Calculated properties

Within DD-RSH-CAM with spin-orbit coupling, Y2MoO6 [P2/c, no. 13] is found to have a computed energy by which the lowest direct gap exceeds the band gap with the DD-RSH-CAM functional of 0.03 eV. Al5C3N [P6_3/mmc, no. 194] was studied in MPB, on r2SCAN with the gap of HSE06, where its minimum pitch between two waveguides at 1310 nm equals 1356 nm. Pb2Tm6MnS14 [P3, no. 143] was studied in r2SCAN, where its enthalpy of formation equals -1.63 eV atom⁻¹. Within r2SCAN+rVV10, sillenite-type Bi12AlO20 is found to have an enthalpy of formation of -1.46 eV atom⁻¹. tetragonal dizinc titanate was studied in r2SCAN, where its cell volume per atom equals 10.8 Å³ per atom. As measured, Zn2TiO4 (P4322) has a volume of 10.81 Å³/atom (diffraction). Within r2SCAN+rVV10, the (111) surface of gamma-S3O9 [Pna21] is found to have a surface energy of 0.12 J m-2. magnesium orthovanadate (Mg3V2O8) [R-3m, no. 166] (temperature: 300, grain: 20, mass of: Mg, mass: 114.8) was studied in Boltzmann equation in the hybrid HSE06, with Mg's mass set to 114.8, where its average lattice thermal conductivity at 300 K from the Boltzmann transport equation (HSE06, mass of one element changed) equals 5.14 W m⁻¹ K⁻¹, its largest eigenvalue of the κ_l tensor at 300 K (Peierls–Boltzmann equation, HSE06, mass of one species rescaled) equals 5.64 W m⁻¹ K⁻¹, its lowest directional κ_L at 300 K from the HSE06 phonon Boltzmann transport equation with one element's mass modified equals 4.90 W m⁻¹ K⁻¹, its ratio of maximum to minimum directional lattice thermal conductivity at 300 K from the Boltzmann transport equation with HSE06 and a modified atomic mass for one element equals 1.15, its isotopically pure κ_lat at 300 K (orientational average, phonon BTE, HSE06, mass substitution on one element) equals 5.23 W m⁻¹ K⁻¹ and its average phonon linewidth-to-frequency ratio at 300 K from the HSE06 Boltzmann transport equation with the mass of one element altered equals 2.93 %. HgCdTe2 [R3m, no. 160] was studied in HSE06+D3, where its net magnetization equals 0.00 μB per atom. SnW2O8 [P2/c, no. 13] was studied in strained cells' stresses (r2SCAN), where its longitudinal elastic modulus (AMSET input) equals 198 GPa. Within r2SCAN, Y2SiS [I41/amd] is found to have a cell volume per atom of 23.3 Å³ per atom. Ga2SiSe [I-42d, no. 122] (temperature: 300, grain: 20) was studied in Boltzmann equation in PET-MAD, on a structure that the potential relaxed and DFT didn't, where its proportion of lattice thermal conductivity due to interband phonon tunnelling at 300 K (Boltzmann transport, machine-learned interatomic potential) equals 1.30 %, its relative weight of the four-phonon channel in the scattering of phonons that carry heat, from MLIP-based Boltzmann transport at 300 K equals 9.6 %, its phonon mean free path at which the normalized cumulative κ_L reaches 0.5 (BTE with an MLFF, T = 300 K) equals 106.8 nm, its a-axis lattice thermal conductivity at 300 K (BTE, machine-learned potential) equals 10.72 W m⁻¹ K⁻¹, its MLIP-based phonon thermal conductivity in the b direction at 300 K from Boltzmann transport theory equals 10.72 W m⁻¹ K⁻¹ and its lattice thermal conductivity along the c axis at 300 K (BTE, MLIP) equals 9.55 W m⁻¹ K⁻¹. Within r2SCAN, Ca2Ga3Ge [Pmm2, no. 25] is found to have a modulus of rigidity (G) of 43 GPa and a modulus of elasticity in tension of 103 GPa.